DFT results

## Cu2SnTe3 (Imm2), -0.8% biaxial strain in the (001) plane
PBEsol results
remark: without LO-TO splitting
highest phonon wavenumber at q = 0 (without LO–TO splitting): 186 cm-1

## α-Zn2V2O7 (C2/c), +2.25% shear strain between [010] and [100]
PBEsol results
remark: without LO-TO splitting
highest phonon wavenumber at q = 0 (without LO–TO splitting): 964 cm-1

## CaHfGeO5 (C2/c, #15)
PBEsol results
remark: without LO-TO splitting
highest phonon wavenumber at q = 0 (without LO–TO splitting): 849 cm-1

## ZrVP (I4/mmm)
PBEsol results
remark: without LO-TO splitting
highest phonon wavenumber at q = 0 (without LO–TO splitting): 383 cm-1

## L12 Pt3Sn (Pm-3m, #221)
LDA results
remark: without LO-TO splitting
highest phonon wavenumber at q = 0 (without LO–TO splitting): 180 cm-1

## HgSiF6 (R-3)
PBEsol results
remark: without LO-TO splitting
highest phonon wavenumber at q = 0 (without LO–TO splitting): 673 cm-1

## SiSe2 (Ibam, #72), pressure: 4 GPa
rVV10 results
remark: without LO-TO splitting
highest phonon wavenumber at q = 0 (without LO–TO splitting): 478 cm-1
experiment: SiSe2 (bulk chain structure of edge-sharing tetrahedra, Ibam) at ambient pressure: highest zone-centre phonon = 515 cm⁻¹ (Raman)

## TiCo2Sn (Fm-3m), on the lattice of HfCo2Sn
PBEsol results
remark: without LO-TO splitting
highest phonon wavenumber at q = 0 (without LO–TO splitting): 193 cm-1

## Be4ZrTi (Immm), +1% biaxial strain in the (001) plane
r2SCAN results
remark: without LO-TO splitting
highest phonon wavenumber at q = 0 (without LO–TO splitting): 638 cm-1

## CaRe2O8 (P-3m1, #164)
r²SCAN+D3(BJ) results
remark: doubtful; without LO-TO splitting
highest phonon wavenumber at q = 0 (without LO–TO splitting): 1036 cm-1

## LaRu2Sb2 (I4/mmm, #139)
HSE06 results
remark: without LO-TO splitting
highest phonon wavenumber at q = 0 (without LO–TO splitting): 259 cm-1

## In2S3 (R-3c), +3% shear strain between [0001] and [1-100]
HSE06 results
remark: without LO-TO splitting
highest phonon wavenumber at q = 0 (without LO–TO splitting): 350 cm-1
experiment: unstrained In2S3 (beta, I41/amd): highest zone-centre phonon = 368 cm⁻¹ (300 K, Raman)

## FrCsTiCl6 (F-43m)
r2SCAN results
remark: without LO-TO splitting
highest phonon wavenumber at q = 0 (without LO–TO splitting): 323 cm-1

## Ni3Pb (P63/mmc)
PBEsol results
remark: without LO-TO splitting
highest phonon wavenumber at q = 0 (without LO–TO splitting): 251 cm-1

## In4AlN5 (R3m)
GFN1-xTB (tight binding) results
remark: without LO-TO splitting
highest phonon wavenumber at q = 0 (without LO–TO splitting): 507 cm-1

## Mg3CdSe4 (R-3m), on the lattice of Mg3ZnSe4
PBEsol results
remark: without LO-TO splitting
highest phonon wavenumber at q = 0 (without LO–TO splitting): 335 cm-1